r²SCAN gives rhombohedral lead zirconate (space group R3c) a largest squared coupling factor of the longitudinal thickness mode of 38.4 %, a largest d33 over all crystal orientations of 56.5 pC/N, a maximum longitudinal piezoelectric stress coefficient of 6.10 C/m², a largest thin-film transverse piezoelectric coefficient e31,f of 3.06 C/m², a largest g33 over all crystal orientations of 69.3 mV m/N and a maximum piezoelectric energy-harvesting FOM (e31,f)²/(ε_0ε_r) of 19.9 GPa.

r2SCAN+rVV10 predicts that I-copper(I) tetrathiomolybdate (space group I4̄2m) has a magnetic moment per atom of 0.0 Bohr magnetons per atom.

r2SCAN+rVV10 predicts that double perovskite Cs2NaScCl6 (space group Fm-3m) has a mass per unit volume of 3.22 g/cm³, an energy relative to the most stable decomposition products of -29 meV per atom and an energy of cohesion of 3.96 eV per atom.

HSE06 gives KAs₄O₆I (space group P6/mmm) a calculated band gap Eg of 3.6 eV.

r2SCAN+D4 gives Hf(CN₂)₂ (hafnium carbodiimide) (space group P2/m) a mass per unit volume of 4.01 g/cm³.

r²SCAN gives InScAu₂S₄ (space group P2/m) (temperature: 300) a highest principal lattice thermal conductivity (LTC) at room temperature from an r2SCAN phonon BTE calculation of 10.18 W/mK, a minimum over directions of the r2SCAN lattice thermal conductivity (LTC) at room temperature of 3.93 W/mK, a κph anisotropy (most conductive over least conductive direction) at room temperature in r2SCAN of 2.6, a direction-averaged phonon thermal conductivity of the isotopically pure crystal at room temperature from the Boltzmann transport equation with r2SCAN of 6.41 W/mK, a four-phonon scattering fraction for heat-carrying modes at room temperature from the Boltzmann transport equation with r2SCAN of 13 % and a cutoff MFP giving half of the total lattice thermal conductivity at room temperature by the BTE with the r2SCAN meta-GGA of 66.6 nm.

HSE06, on the structure from r2SCAN, of the electrons alone, at long wavelengths predicts that Ta₂NaRbO₆ (space group R3m) has a HSE06 refractive index of 2.094 and an optical birefringence from the HSE06 hybrid functional of 0.020.

r²SCAN predicts that TiCs₂S₃ (space group Cmcm) has a static dielectric constant ε0 of 11.

r²SCAN predicts that ZrSCl (space group P3m1) has a smallest principal plasma frequency ħω_p of 0.80 eV, a solar absorptivity of a planar surface of 65 %, a LSPR quality factor −ε′/ε″ (λ = 633 nm) of 0.00, a reflectivity at 633 nm of 12 % and a daylight transmittance at a film thickness of 10 nm of 90 %.

r2SCAN+rVV10 predicts that CaTiN2 (space group P4/nmm) has an average volume per atom of 13 A^3/atom. As measured, CaTiN2 (Pmmn) has a volume of 13.41 Å³/atom (293 K, diffraction).

r²SCAN gives SnHg₂S₄ (space group I4̄) a formation energy from the elements of -0.3 eV per atom.

DD-RSH-CAM with spin-orbit coupling gives Pb₂Cs₃I₂Br₅ (space group I4/mmm) a calculated smallest vertical gap relative to the band gap Eg, both from DD-RSH-CAM of 0.00 eV.

r2SCAN+rVV10 gives BaMgSn (space group P4/nmm) a formation energy from the elements of -0.7 eV per atom.

r2SCAN+rVV10 predicts that NbBa₂O₂F₄ (space group I4/mmm) (remark: the magnetic order is undecided) has a max. atomic moment of 0.48 μ_B, a μ0M of 0.08 T, a spin polarization ratio at the Fermi energy (absolute value) of 72 % and a min(E_non-FM) − EFM of 0.0 meV per magnetic atom.

r²SCAN gives TlCsC₄O₄ (space group I4̄m2) an average volume per atom of 19 A^3/atom.

r2SCAN, from the Fermi surface predicts that L12 Pd₃Y (space group Pm3̄m) has a directionally averaged Drude plasma energy of 4.70 eV.

PBEsol predicts that BeSiP₂ (space group P4̄m2) (carriers: holes, per-atom: 0.1) has a superconducting transition temperature at a doping of 0.1 holes per atom of 3.0 K, a superconducting critical temperature Tc at a hole doping of 0.1 per atom (anisotropic theory) of 3.1 K, an electron-phonon coupling strength at a hole concentration of 0.1 per atom of 0.48 and a logarithmic average phonon frequency ω_log at 0.1 holes per atom of 29.6 meV.

PBE predicts that Al₃Mn₂Th (space group P6/mmm) has a max. atomic moment of 2.66 μ_B, a μ0M of 0.00 T, a spin polarization ratio at the Fermi energy (absolute value) of 0.0 % and a min(E_non-FM) − EFM of -1 meV per magnetic atom.

LDA gives L10 HgZr (space group P4/mmm) a magnetic moment per atom of 0.0 Bohr magnetons per atom.

HSE06 gives LuOI (space group P4/nmm) a calculated band gap Eg of 4.2 eV.

r2SCAN+rVV10 gives Ba3BiN (space group Pm-3m) a formation energy from the elements of -1.0 eV per atom.

r²SCAN predicts that Mo₃Na₄O₁₀Cl₂ (space group Fmm2) has a calculated band gap Eg of 0.2 eV.

r²SCAN gives Ta2VSiC (space group Cmcm) a width of the spectral range with hyperbolic behavior of 0.00 eV, a chroma √(a*² + b*²) of 4, a L* colour parameter of 77, an a* (+ red, − green) of -1, a CIE b* of 3 and a smallest principal plasma frequency ħω_p of 3.04 eV.

r2SCAN+rVV10 predicts that NaPtSi (space group Pnma) has an average volume per atom of 17 A^3/atom.

PBE gives Mg6PdAl2 (space group P-62m) (wavelength: 532, thickness: 10) a smallest principal plasma frequency ħω_p of 4.78 eV, a reflectivity at 532 nm of 84 %, a LSPR quality factor −ε′/ε″ (λ = 532 nm) of 2.01, a L* colour parameter of 93, an a* (+ red, − green) of -1 and a CIE b* of 0.00.

r²SCAN gives In₂CuNaS₄ (space group I4̄) a magnetic moment per atom of 0.0 Bohr magnetons per atom.

Boltzmann equation in PET-MAD, on a structure that the potential relaxed and DFT didn't gives CdMgC₂O₆ (space group P1̄) (temperature: 300) a mean lattice thermal conductivity κL at room temperature (BTE, machine learning potential) of 2.89 W/mK, a κL along the highest-κL direction (BTE, MLIP, 300 K) of 3.46 W/mK, a MLIP-BTE phonon thermal conductivity at room temperature, minimised over all directions of 2.28 W/mK, a κL,max/κL,min at room temperature (MLIP, BTE) of 1.52, an average lattice thermal conductivity without isotope scattering at room temperature from the Boltzmann transport equation with a machine-learned interatomic potential of 2.92 W/mK and an average phonon linewidth as a percentage of frequency at room temperature from a BTE calculation with a machine learning potential (MLP) of 2.0 %.

r²SCAN gives TlCs₃F₆ (space group P2₁/c) a magnetic moment per atom of 0.0 Bohr magnetons per atom.

PBEsol gives RbK7ZnSn (space group P3m1) an electrical resistivity at 300 K of 12 μΩ cm.

r²SCAN gives Al₂Y₃Si₄ (space group P6̄m2) a magnetic moment per atom of 0.0 Bohr magnetons per atom.

r2SCAN+rVV10 predicts that PbIBr (lead bromide iodide) (space group Pnma) has a m*_DOS,e of 1.71 m_0, a minimum directional electron effective mass of 0.52 m_0, a m*e along the heaviest axis of 1.01 m_0, an energy of the next band above the CBM at the same k-point, relative to the CBM of 0.02 eV, a DOS effective mass md* for holes of 5.23 m_0 and a smallest principal effective mass of holes of 1.21 m_0.

HSE06 predicts that YLaK₂O₄ (space group C2/m) has a calculated minimum vertical gap between the valence and conduction bands of 5.22 eV.